Calculated properties

Crystal & Symmetry & System & Theory & Remark & Result & lab value \\
\hline
BeZn3Se4 & P-43m & +3% uniaxial strain along [001], other dimensions held & DD-r²SCANH & - & calculated direct band gap 3.174 eV & - \\
Ba$_{2}$PtCu & Amm2 & - & HSE06 hybrid DFT & - & wavenumber of the lowest-lying optical phonon at the Brillouin zone centre (negative if imaginary) 60.27 cm⁻¹ & - \\
BaSrCaFeO$_{6}$ & F-43m & - & r2SCAN meta-GGA & - & magnetic moment per atom 0.40 μB/atom & - \\
1T-silicon ditelluride & P-3m1 & - & mBEEF & - & D(E) averaged from about 0.2 eV below to about 0.2 eV above E$_{F}$ 0.399 states/eV per atom; average electron speed at the Fermi level 4.737 10⁵ m/s & - \\
Al$_{7}$Sb$_{5}$As$_{2}$ & R3m & (0001) in-plane biaxial strain of +2% & GGA-PBEsol & - & directionally averaged hole effective mass (harmonic mean) 0.214 m_e; E(ε) − E(0) 7.905 meV atom⁻¹; mean in-plane stress (negative in compression) 2.277 GPa & - \\
C6H12Cl2HgN4O3 & P-1 & - & HSE06+D3 & - & calculated bandgap energy 4.38 eV & - \\
TiC & Cmmm & - & SCAN+rVV10 & - & D(E) averaged from about 0.2 eV below to about 0.2 eV above E$_{F}$ 0.258 states/eV per atom; average electron speed at the Fermi level 5.404 10⁵ m/s & - \\
CoPdNi & Imm2 & - & SOGGA & - & magnetic moment per atom 0.94 μB/atom & - \\
carbon diselenide (CSe$_{2}$) & P4$_{2}$/mnm & at 1.5 gigapascals & optB88-vdW & - & calculated direct band gap 1.764 eV & - \\
LaZrO$_{2}$ & R-3m & - & r2SCAN meta-GGA & - & atomic volume 14.2 A^3/atom & - \\
Sr$_{2}$Pt$_{4}$Ga$_{3}$Al & P-4m2 & [001] axis strained uniaxially by +1% & GGA-PBEsol & - & D(E) averaged from about 0.2 eV below to about 0.2 eV above E$_{F}$ 0.469 states/eV per atom; E(ε) − E(0) 0.446 meV atom⁻¹; uniaxial normal stress (compression negative) 0.828 GPa & - \\
Ta$_{3}$SnGe$_{5}$ & C2 & - & HSE06 hybrid DFT & - & D(E) averaged from about 0.2 eV below to about 0.2 eV above E$_{F}$ 0.312 states/eV per atom & - \\
Fe$_{7}$Co & R-3m & - & AM05 & - & magnetic moment per atom 2.25 μB/atom & - \\
Fe$_{6}$Co & R-3m & - & GGA-PBEsol & - & wavenumber of the lowest-lying optical phonon at the Brillouin zone centre (negative if imaginary) 190.8 cm⁻¹ & - \\
C$_{14}$H$_{12}$O$_{8}$S$_{4}$ & P-1 & (001) in-plane biaxial strain of +2% & HSE06+D3 & - & a-axis lattice constant 6.978 Å; b 8.124 Å; unit-cell edge length c 8.368 Å; ρ 1.617 g/cm^3; mean nearest-neighbour distance 1.247 Å; shortest center-to-vertex distance in the C coordination polyhedron 1.087 Å & C14H12O8S4 (P-1): a = 6.867, b = 7.878, c = 8.434 Å (single crystal, 100 K, single-crystal X-ray diffraction, on the paper's own axes) \\
IrGa$_{2}$ & Fm-3m & - & r2SCAN meta-GGA & - & calculated bandgap energy 0.00 eV & - \\
Ag$_{3}$AuIn$_{8}$ & Ibam & - & PET-MAD-S 1.6 (machine-learned potential) & - & transverse elastic wave velocity in the polycrystal 1.228 km/s; Θ$_{D}$ (elastic) 146.4 K & - \\
molybdenum diphosphide (MoP$_{2}$) & Cmc2$_{1}$ & [100] axis strained uniaxially by -1.5% & HSE06 hybrid DFT & - & D(E) averaged from about 0.2 eV below to about 0.2 eV above E$_{F}$ 0.109 states/eV per atom; E(ε) − E(0) 3.002 meV atom⁻¹; uniaxial normal stress (compression negative) -4.638 GPa & - \\
RhCo$_{5}$ & C2/m & - & r2SCAN meta-GGA & - & D(E) averaged from about 0.2 eV below to about 0.2 eV above E$_{F}$ 0.848 states/eV per atom; DOS spin polarization near E$_{F}$ -67.74 %; largest atomic spin magnetic moment 1.954 Bohr magnetons & - \\
Cr$_{4}$AlN$_{3}$ & P6$_{3}$/mmc & - & MS1 & - & D(E) averaged from about 0.4 eV below to about 0.4 eV above E$_{F}$ 0.350 states/eV per atom; DOS spin polarization near E$_{F}$ -8.84 %; largest atomic spin magnetic moment 2.709 Bohr magnetons & - \\
Ta$_{2}$Ir$_{5}$Co & Amm2 & +1% biaxial strain in (001), no Poisson relaxation & GGA-PBEsol & - & D(E) averaged from about 0.2 eV below to about 0.2 eV above E$_{F}$ 0.477 states/eV per atom; E(ε) − E(0) 6.977 meV atom⁻¹; mean in-plane stress (negative in compression) 7.800 GPa & - \\
HoTeH & P-6m2 & - & PET-OMat-S (machine-learned potential) & not the ground state & E$_{form}$ -1.15 eV/atom & - \\
Ca$_{2}$LaAgSe$_{4}$ & Cmmm & - & r2SCAN meta-GGA & doubtful & directionally averaged hole effective mass (harmonic mean) 0.569 m_e & - \\
TiMo2S8 & P-3m1 & at 3 GPa & r²SCAN+D3(BJ) & doubtful: the cell's symmetry or starting geometry may have kept it from a lower structure & a-axis lattice constant 7.251 Å; unit-cell edge length c 4.681 Å; ρ 3.866 g/cm^3; mean nearest-neighbour distance 2.246 Å; shortest center-to-vertex distance in the Ti coordination polyhedron 2.351 Å; distance from titanium to the furthest atom in its first coordination sphere 2.351 Å & - \\